* In (P63/mmc): DFT-PBEsol atomic volume 25.6 A^3/atom; vs measured: In (I4/mmm): volume 26.02 Å³/atom (diffraction)
* C6Cl2N2S4 (P21/c), at p = 4 GPa: r2SCAN+D3(BJ) atomic volume 14.1 A^3/atom; vs measured: C6Cl2N2S4 (P21/c) at ambient pressure: volume 16.90 Å³/atom (293 K, diffraction)
* GeSb2Te4 (R3m), +1.2% strain applied along the [11-20] axis: rev-vdW-DF2 atomic volume 31.9 A^3/atom
* MgPtPd2 (P4/mmm): PET-OMat-S (machine-learned potential) atomic volume 15.6 A^3/atom